Computed values

- TiNb3O8 [Immm], under 8 GPa: revPBE volume per atom 11 Å3/atom
- Co3Ag3Sn2 [Pmm2]: PET-OMat-S (machine-learned potential) volume per atom 16 Å3/atom
- In2AlPSb2 [P3m1], at 2 GPa: PBEsol volume per atom 29 Å3/atom
- SnSi9C2 [Cm], -1% axial strain in the [010] direction: PBEsol volume per atom 17 Å3/atom
- W3MoTe8 [Pm], under 2 GPa: PBE+D3(BJ) volume per atom 24 Å3/atom
- ScTiN2 [Pmmn]: PET-MAD-S 1.6 (machine-learned potential) volume per atom 10 Å3/atom
- TiGeSi2O8 [P3m1], at 5 GPa: rigid-ion Morse (force field) volume per atom 19 Å3/atom
- TiO2 [P3221], (0001)-plane biaxial strain: -1.6%: rev-vdW-DF2 volume per atom 18 Å3/atom; vs lab value: unstrained TiO2 (P42/mnm): volume = 10.41 Å³/atom (diffraction)
- Co3BiO8 [R-3m]: PBE volume per atom 12 Å3/atom
- TlCdCl3 [Pm-3m]: vdW-DF-C09 volume per atom 27 Å3/atom; vs lab value: TlCdCl3 (Pnma): volume = 26.44 Å³/atom (diffraction)
- L12 Pt3Fe: r2SCAN (remark: not the ground state) volume per atom 15 Å3/atom; vs lab value: volume = 14.42 Å³/atom (diffraction)
- In2NAs [R3m]: PBEsol volume per atom 22 Å3/atom
- RuNiAl2 [P4/mmm], -2% biaxial strain in the (001) plane: PBEsol volume per atom 12 Å3/atom
- LuGa2AlS6 [R3], (0001)-plane biaxial strain: +3%: MACE-MPA-0+D3(BJ) (machine-learned potential) volume per atom 20 Å3/atom
- GeY2Sb2Te7 [P3m1], (0001)-plane biaxial strain: -1.5%: LDA volume per atom 30 Å3/atom
- GaAlP2 [P3m1], -1% axial strain in the [11-20] direction: PBEsol volume per atom 20 Å3/atom
- RhIrO4 [Cmmm]: r2SCAN volume per atom 11 Å3/atom
- Pb2Pd3As [R-3m]: PBE volume per atom 20 Å3/atom; vs lab value: Pb2Pd3As (Cmc21): volume = 19.69 Å³/atom (diffraction)
- InLiO [P4/mmm]: SevenNet-l3i5 (machine-learned potential) volume per atom 13 Å3/atom
- InGaAl2O6 [Cm]: MACE-MPA-0 (machine-learned potential) volume per atom 11 Å3/atom
- body-centered cubic Mo, (001)-plane biaxial strain: -0.75%: EAM (force field) volume per atom 15 Å3/atom; vs lab value: unstrained Mo (Im-3m): volume = 15.58 Å³/atom (diffraction)
- γ-TiCu: PET-OMAD-S (machine-learned potential) volume per atom 14 Å3/atom; vs lab value: volume = 14.22 Å³/atom (diffraction)
- ScInSe2Te [R3m]: r²SCAN+rVV10 volume per atom 27 Å3/atom
- Sc4GaAl3N8 [Pm], +1% axial strain in the [100] direction: PBEsol volume per atom 10 Å3/atom
- Ag2FBr [Amm2], under 8 GPa: PET-MAD-S 1.6 (machine-learned potential) volume per atom 17 Å3/atom
- Ga5N2P3 [Imm2], under 3 GPa: PBEsol volume per atom 16 Å3/atom
- In3AlSb4 [R3m]: MACE-MPA-0 (machine-learned potential) volume per atom 34 Å3/atom
- Cs2S3 [Cmc21]: PBEsol volume per atom 33 Å3/atom; vs lab value: volume = 34.21 Å³/atom (diffraction)
- Zn2SSe [P3m1], +1.5% axial strain in the [11-20] direction: PBE volume per atom 22 Å3/atom
- SiGe7 [P-43m], (111)-plane biaxial strain: -1.6%: PET-OMAD-S (machine-learned potential) volume per atom 22 Å3/atom
- GaS [F-43m]: LDA volume per atom 24 Å3/atom; vs lab value: GaS (P63/mmc): volume = 21.57 Å³/atom (diffraction)
- Sn5Sb [Cm]: PBE volume per atom 29 Å3/atom